Calculated properties

1T-HfS2 in P-3m1, +1.5% shear strain between [1-100] and [0001] | HSE06@PBE | calculated electronic band gap: 1.73 eV [experiment: unstrained HfS2 (P-3m1): band gap = 1.96 eV (indirect)]
In4GaP2As3 in Imm2, no. 44, (100) in-plane biaxial strain of +3% | PBEsol | average volume per atom: 27.6 A^3/atom
Ta in Im-3m | LDA | average volume per atom: 17.2 A^3/atom [experiment: volume = 18.01 Å³/atom (diffraction)]
In2TeSe in P4/mmm, no. 123, at 3 GPa | PBEsol | average volume per atom: 23.6 A^3/atom
SrCuPbO4 in I4mm | PBEsol | density of states within about 0.2 eV of the Fermi energy: 0.318 states/eV per atom
BiSb3Te6, isolated sheet, biaxial strain ε∥ = +1% | HSE06 | CBM depth below vacuum: 4.32 eV
HfZr in P-6m2 | WC | average volume per atom: 22.2 A^3/atom
CaYPS in P4/mmm, no. 123, under biaxial strain of -2.4% in the (100) plane, other dimensions fixed | PBEsol | avg. NN distance rNN: 2.753 angstrom | shortest center-to-vertex distance in the Y coordination polyhedron: 2.753 angstrom | longest center-to-vertex distance in the Y coordination polyhedron: 2.769 angstrom
Pt2IrNiSi4 in Pm, no. 6 | PBEsol | average volume per atom: 13.9 A^3/atom
Al2PAs in R3m, -0.75% uniaxial strain along [11-20] | GFN1-xTB (tight binding) | average volume per atom: 21.4 A^3/atom
ZrMo5N6 in C2/m, no. 12, (010) in-plane biaxial strain of +3% | LDA | density of states within about 0.4 eV of the Fermi energy: 0.437 states/eV per atom
B2 common salt | r2SCAN | me*: 0.38 mₑ
half-Heusler NiMnSb in F-43m | r2SCAN | magnetic moment: 1.34 μ_B/atom [experiment: saturation moment per atom = 1.3 μB (half-Heusler, approximate value)]
Zn2GeSiN4 in P21, no. 4, (001) in-plane biaxial strain of -3% | vdW-DF-cx | calculated lowest direct band-gap energy E_dir: 3.122 eV
L21 MnRh2Ge | PBEsol (remark: without LO-TO splitting) | highest optical phonon frequency at Γ: 247 1/cm
LaAg3Si2 in P6/mmm, no. 191 | PBE | formation energy: -0.13 eV atom⁻¹
Li2CoSnS4 in Fmm2, no. 42 | PBEsol+U | highest spin magnetic moment among all atomic sites: 2.338 Bohr magnetons
Na2SO in P31m | MACE-MPA-0 (machine-learned potential) | frequency of the lowest Γ-point optical mode (negative values denote imaginary frequencies): 47.45 1/cm
NaLiHgTe2 in P-4m2 | AM05 | elastic-constant Debye temperature TD: 152.1 K
Y2FeAlO6 in P4/mmm, at 12 GPa | revTPSS | average volume per atom: 9.7 A^3/atom
Si2GeO6 in C222, no. 21, (100) in-plane biaxial strain of -1% | PBEsol | longest center-to-vertex distance in the Ge coordination polyhedron: 1.730 angstrom | strain component in the direction normal to (100): 0.989 %
Ge3Si3N8 in R-3m, no. 166, (0001) in-plane biaxial strain of +1.5% | SevenNet-0 (machine-learned potential) | average volume per atom: 9.6 A^3/atom
ScGa2Al3N6 in P3m1 | PET-OMat-S (machine-learned potential) | frequency of the lowest Γ-point optical mode (negative values denote imaginary frequencies): 77.94 1/cm
Pb2SnTiO6 in R3m, no. 160 | PET-OMat-S (machine-learned potential) | average volume per atom: 13.5 A^3/atom